Calculated properties

cesium bisulfide [P2₁/m] | HSE | calculated band gap: 4.2 eV
Ba2SrPbTeS3 [Pm] | r²SCAN | calculated band gap: 2.5 eV
Co₇In [Fm3̄m] | LDA (VWN) | calculated band gap: 0.0 eV
TiRu₄ [I4/m] | r²SCAN | calculated band gap: 0.0 eV
CdHgZn₄Te₆ [P3m1] | r²SCAN | calculated band gap: 0.8 eV
HfZrTi₂Ta₄Ge₄ [Amm2], at 8 GPa | optB86b-vdW | calculated band gap: 0.0 eV
Nb2CSeTe [Cm] | HSE03 | calculated band gap: 0.0 eV
calcium dichloride [Fm3̄m] | r2SCAN+D3(BJ) | calculated band gap: 5.4 eV [expt.: CaCl2 (Pnnm): band gap = 10.5 eV (single crystal, XPS and quantum yield)]
Au₃Al₂ [I4/mmm] | GGA-PBEsol | calculated band gap: 0.0 eV
TaVSi₄ [Cm] | HISS | calculated band gap: 0.0 eV
RuNO₂F₆ [Cmmm], at 1.5 GPa | HSE06+D3(BJ) | calculated band gap: 3.6 eV
TiZn₂Si [P4/mmm], -1% biaxial strain in the (001) plane | PBEsol+DMFT | calculated band gap: 0.0 eV
Al2GeSe [I-42d] | GGA-PBEsol | calculated band gap: 1.1 eV
NbS₂IBr [P1̄] | PBEsol+DMFT | calculated band gap: 1.4 eV
Ti2Pt2GeSi [R3m], -2.25% uniaxial strain along [0001], other dimensions held | DD-RSH-CAM | calculated band gap: 1.4 eV
Co₇Ag [Fm3̄m], on the lattice of Co7Cu | HSE | calculated band gap: 0.0 eV
MgPb2S2Se [Immm] | HSE | calculated band gap: 1.0 eV
3R-MoS2 [R3m], +3% uniaxial strain along [11-20] | B3LYP | calculated band gap: 1.7 eV
GeBi2S2Te2 [R3m] | r2SCAN+rVV10 | calculated band gap: 0.0 eV
In5P2As2Sb [I-4m2] | SCAN | calculated band gap: 0.0 eV
CoAl₂Cu [P4/mmm] | r²SCAN | calculated band gap: 0.0 eV
In₅P₃As₂ [C2] | r²SCAN | calculated band gap: 0.6 eV [expt.: In5P3As2 (alloy, F-43m): band gap = 0.93 eV (film, 4 K, photoluminescence)]
strontium metatantalate [P3̄1m] | N12-SX | calculated band gap: 6.2 eV [expt.: SrTa2O6 (phase not stated): band gap = 4.4 eV (powder)]
RbLiSO4 [F-43m] | GGA-PBEsol | calculated band gap: 5.1 eV
Cu5ZnAl2 [Cmmm], on the lattice of Ni5ZnAl2 | HISS | calculated band gap: 0.0 eV
TiS2Br2 [C2/m] | HSE06+D3 | calculated band gap: 2.0 eV
W₂TiSe₄Te₂ [P3m1], on the lattice of W2CrSe4Te2 | HSE12 | calculated band gap: 0.0 eV
WC-type niobium(III) nitride, at 7.5 GPa | r²SCAN | calculated band gap: 0.0 eV [expt.: NbN (δ, cubic, Fm-3m) at ambient pressure: band gap = 0 eV (a metal, no gap)]
PdP2O6 [Pmna], -1.5% uniaxial strain along [100] | HSE | calculated band gap: 4.1 eV
K2HOCl [P21/m], +2% uniaxial strain along [001] | PBEsol+D3 | calculated band gap: 3.9 eV
Ti₄CO [P2/m] | HSE | calculated band gap: 0.0 eV
CsScSeTe [R3m], on the lattice of CsYSeTe | HSE | calculated band gap: 2.1 eV